Crystal & Space group & Case & Theory & Remark & Result & observed \\
\hline
CdCu2 & I4/mmm, No. 139 & - & r²SCAN+rVV10 & - & volume 14 Å^3/atom & - \\
ZrAgZnC2 & I-4m2, No. 119 & - & DFT (LDA) & - & volume 18 Å^3/atom & - \\
rock-salt hafnium nitride & Fm-3m, No. 225 & keeping the HfC lattice & vdW-DF-cx & - & density of states within about 0.2 eV of the Fermi energy 0.327 states/eV per atom; average v_F 10.39 10⁵ m/s & - \\
Ba3AsBi & P63/mmc, No. 194 & - & PBE+D3 & doubtful: it includes the strain energy of another functional's geometry & E_f -0.9 eV atom⁻¹ & - \\
Pb4S3Se & Pmmm, No. 47 & - & mBJ & - & computed energy band gap 1.1 eV & - \\
AgCuSe & P4/nmm & +1% uniaxial strain along [110] & DFT-PBEsol & doubtful & density of states within about 0.2 eV of the Fermi energy 0.098 states/eV per atom & - \\
Mg2GeZnO4 & Amm2 & on the lattice of Mg2CdZnO4 & hybrid DFT (HSE06) & - & computed energy band gap 2.2 eV & - \\
lead zirconate & Amm2, No. 38 & - & DFT (r2SCAN) & - & computed direct gap E_g,dir 3.332 eV & - \\
BaSnNb2O6 & P4/mmm, No. 123 & biaxial ε_∥ = -3%, (001) plane & DFT-PBEsol & - & (001) out-of-plane strain 1.982 % & - \\
NiW & R-3m, No. 166 & keeping the NiFe lattice & PW91 & - & total magnetic moment per atom 0.0 μB per atom & - \\
2H-SnS2 & P-3m1 & +0.8% biaxial strain in the (0001) plane & PBE+D3(BJ) & - & static dielectric constant ε_0 16 & unstrained SnS2 (P-3m1): static permittivity 6.2 (along c, infrared reflectivity) \\
LiPt6Pd & P4/mmm, No. 123 & uniaxial [001] strain of -2% & DFT-PBE & - & a 3.942 Å; c-axis length 7.708 Å; mass per unit volume 17.80 g/cc; average nearest-neighbour interatomic distance 2.732 Å; smallest first-neighbour distance of lithium 2.713 Å; maximum first-shell Li–neighbour separation r_max 2.787 Å & - \\
Sr2PbTiO6 & P4mm, No. 99 & - & DFT-PBE & - & E_f -2.3 eV atom⁻¹ & - \\
theta-dinickel silicide & P63/mmc, No. 194 & - & rev-vdW-DF2 & - & volume 11 Å^3/atom & volume 10.22 Å³/atom (diffraction) \\
zinc-blende ZnS & F-43m, No. 216 & uniaxial [001] strain of -1.6% & GW (G0W0 from PBE) & - & computed energy band gap 3.1 eV & unstrained ZnS (β, F-43m): band gap 3.6 eV (0 K) \\
zirconium carbide & Fm-3m, No. 225 & keeping the TiC lattice & DFT-PBEsol & - & density of states within about 0.2 eV of the Fermi energy 0.125 states/eV per atom; VRH shear modulus G 268.2 GPa; modulus of elasticity (Hill average) 696.7 GPa; elastic stiffness c11 1210 GPa; elastic stiffness c12 261.4 GPa; elastic stiffness c44 179.6 GPa & unstrained ZrC (cubic, Fm-3m): Young's modulus 410 GPa; unstrained ZrC (face-centred cubic, Fm-3m): shear modulus 173 GPa \\
Al3PAs2 & P3m1, No. 156 & - & PBE+D3(BJ) & - & computed energy band gap 1.4 eV & - \\
SrCd2Ge2 & I4/mmm & - & DFT-PBEsol & - & volume 23 Å^3/atom & volume 24.18 Å³/atom (diffraction) \\
Ga4SeS3 & P3m1, No. 156 & biaxial ε_∥ = -0.8%, (0001) plane & HSE06@PBE & - & computed direct gap E_g,dir 2.360 eV & - \\
In3Sn & Cmmm, No. 65 & biaxial ε_∥ = +1.5%, (010) plane & DFT (LDA) & doubtful & average v_F 10.12 10⁵ m/s & - \\
YFe4Si2 & Pmn21, No. 31 & - & DFT-PBE & - & total magnetic moment per atom 0.0 μB per atom & - \\
pyrite-type CdS2 & Pa-3 & - & DFT-PBEsol & without LO-TO splitting & highest-frequency Γ mode without LO–TO splitting 482 1/cm & - \\
tin telluride & Pnma, No. 62 & - & DFT (LDA) & - & volume 30 Å^3/atom & SnTe (Fm-3m): volume 31.55 Å³/atom (diffraction) \\
C15 Au2Pb & - & biaxial ε_∥ = +2.4%, (110) plane & DFT (r2SCAN) & doubtful & strain energy per atom 7.950 meV/atom & - \\